Calculated properties

Experimentally, unstrained SnIn (phase not stated) has a band gap of 0 eV (a metal, no gap). SnIn (space group #67) (-1.5% biaxial strain in the (100) plane) was studied in DFT (PBE), where its computed band gap equals 0.00 eV. Experimentally, FeSi (B20, P213) has a band gap of 0.06 eV (approximate value). B2 FeSi was studied in DFT (PBE), where its computed band gap equals 0.00 eV. A 2D sheet of AsTeCl was studied in hybrid DFT (HSE06), where its computed band gap equals 2.74 eV. Experimentally, ScN (rock salt, Fm-3m) has a band gap of 1.2 eV (ARPES). Within DFT (LDA), h-ScN (space group P63/mmc) is found to have a computed band gap of 0.25 eV. Measurements on BiTlS2 (R-3m) at ambient pressure find a band gap of 0.4 eV. BiTlS$_2$ (space group #166) (at 2 GPa) was studied in HSE06@PBE, where its computed band gap equals 0.70 eV. Within WC, ordered Ba$_{0.5}$Sr$_{0.5}$WO$_4$ (space group #82) (+2.25% biaxial strain in the (001) plane, other dimensions held) is found to have a computed band gap of 4.47 eV. Pb$_2$SO$_5$ (space group #12) was studied in HSE06@PBE, where its computed band gap equals 4.28 eV. CsAsF$_6$ (space group #148) was studied in r2SCAN+rVV10, where its computed band gap equals 6.64 eV.